First-principles data

Formula & Space group & Case & Functional & Calculated bandgap [eV] & observed \\
\hline
MgKSb & No. 129 & (100) surface plane, 14.5 Å film & GGA-PBE & 0.99 & - \\
PbSn$_{2}$S$_{3}$ & No. 164 & - & GGA-PBE & 0.00 & - \\
Ni$_{2}$Y & No. 227 & - & GGA-PBEsol & 0.00 & - \\
ZnCuNi$_{2}$ & No. 225 & - & GGA-PBEsol & 0.00 & - \\
InGaO$_{3}$ & No. 148 & (10-11) surface plane, 8.6 Å film & r2SCAN+D3(BJ) & 1.75 & bulk InGaO3 (β-Ga2O3 type, C2/m): band gap 3.3 eV (approximate) \\
ReHfSi & No. 189 & (10-10) surface plane, 12.0 Å film & r²SCAN & 0.00 & - \\
SnGeSeTe & No. 6 & free-standing 2D crystal, 1 layer & r2SCAN+rVV10 & 0.97 & - \\
Co$_{2}$CaP$_{2}$ & No. 139 & - & r²SCAN & 0.00 & - \\
Al2O3 & - & (0001) film, about 9 Å thick & PBE0@PBE & 7.31 & - \\
PdSeS & No. 29 & (010) surface plane, 5.7 Å film & optB88-vdW & 0.00 & bulk PdSeS (alloy, Pbca): band gap 0.65 eV \\
Pb4CdSTe4 & R3m & - & HSE & 1.03 & - \\
Ga3P2As & Imm2 & - & HSE06@PBE & 2.08 & - \\
TiHfSe$_{4}$ & No. 7 & (010) surface plane, 19.4 Å film & HSEsol & 0.84 & - \\
Si3CGe2 & I-4m2 & (100) surface, 5.5 Å film & GGA-PBE & 0.00 & - \\
AlInGa6N8 & Cm & - & LDA & 1.68 & - \\
NiFe$_{3}$Si$_{2}$ & No. 38 & (010) surface plane, 3.9 Å film & GGA-PBEsol & 0.00 & - \\